Simulation summary

crystal  symmetry  system  lab value  theory  mean atomic volume [Å^3/atom]
Mg2S5Zn3  Imm2, orthorhombic  uniaxially strained by -1% along [010]  -  MACE-MPA-0 (machine-learned potential)  21.3
Co3Pt2Ni3  R3m  -  -  EAM (force field)  11.9
Ga2Ti  Cmmm, orthorhombic  uniaxially strained by +2.4% along [010]  -  r2SCAN  15.6
BaO5Sr4  C2/m, monoclinic  -  -  r2SCAN  18.1
NO2PbTa  P4mm, tetragonal  -  -  HSE06  13.8
Mo  Im-3m  -1.2% uniaxial strain along [001]  unstrained Mo (Im-3m): volume = 15.58 Å³/atom (diffraction)  r2SCAN  15.6
Cr8Nb3Zn  P3m1, trigonal  -  -  PBEsol  13.2
AlO3Y  Pnma, orthorhombic  +3% (100) biaxial strain  unstrained AlO3Y (P63/mmc): volume = 12.34 Å³/atom (diffraction)  PBEsol  10.5